Simulation summary

ScAl2Ga2N5 (R3m) | DD-r²SCANH | calculated VBM–CBM gap: 4.22 eV
Ba2OsBiO6 (R-3), +0.75% uniaxial strain along [1-100] | SOGGA (remark: not the ground state) | mean atomic volume: 15.1 A^3/atom
PbSiAs$_2$ (I-42d, tetragonal) | hybrid DFT (HSE06) (remark: without LO-TO splitting) | highest phonon wavenumber at q = 0 (without LO–TO splitting): 410 1/cm
InGaAl2Sb4 (P-4m2, No. 115) | DFT-LDA | calculated VBM–CBM gap: 0.27 eV
Rb$_2$NaInI$_4$ (rubidium sodium indium iodide) (P2/m, monoclinic) | DFT (PBEsol) | m$_e$*: 0.49 m0
Ga$_2$La$_2$TeSe$_3$ (Pm, monoclinic) | DFT (r2SCAN) | m$_h$* (harmonic average over directions): 0.345 m0 | frequency of the highest optical mode at Γ in the computed cell: 212.6 1/cm | alloy formation enthalpy from the Pmc21 parent compounds LaGaSe$_2$ and LaGaTe$_2$: 5.152 meV/atom
ordered Sn$_{0.5}$Ge$_{0.5}$N (P6$_3$/mmc, hexagonal) | PBEsol+SOC | density of states within about 0.2 eV of the Fermi energy: 0.087 states/eV per atom
ordered Ge$_{0.25}$Si$_{0.75}$ (R3m, rhombohedral), -1.6% (0001) biaxial strain | DFT-LDA | calculated lowest direct band-gap energy E$_{dir}$: 1.288 eV
SrCa$_2$As$_2$ (strontium calcium arsenide) (P-3m1, trigonal), +1.2% (0001) biaxial strain | optB88-vdW | mean atomic volume: 30.8 A^3/atom
TaNO (I41md), -3% biaxial strain in the (001) plane | LDA (VWN) | calculated VBM–CBM gap: 1.73 eV [experimental value: unstrained TaNO (P21/c): band gap 2.37 eV (powder, optical)]
NaDyS$_2$ (sodium dysprosium sulfide) (R-3m, rhombohedral), +1% (11-20) biaxial strain | MACE-MPA-0 (machine-learned potential) | mean atomic volume: 23.6 A^3/atom
Li$_3$PS$_4$ (P-43m, cubic) | DFT (r2SCAN) (remark: without LO-TO splitting) | highest phonon wavenumber at q = 0 (without LO–TO splitting): 531 1/cm
Cd$_4$Hg$_2$S$_3$Se$_3$ (P3m1, trigonal), same cell size and shape as Hg$_2$Zn$_4$S$_3$Se$_3$ | GW (G0W0@r²SCAN) | calculated VBM–CBM gap: 1.11 eV
L10 VIr (P4/mmm), +0.5% biaxial strain in the (100) plane | OFR2 | mean atomic volume: 13.6 A^3/atom [experimental value: unstrained VIr (P4/mmm): volume 13.79 Å³/atom (diffraction)]
cinnabar CdTe | hybrid DFT (HSE06) | calculated VBM–CBM gap: 0.99 eV [experimental value: CdTe (F-43m): band gap 1.45 eV (298 K)]
PtSSe (P3m1, trigonal), 6 GPa | rev-vdW-DF2 | density of states within about 0.4 eV of the Fermi energy: 0.248 states/eV per atom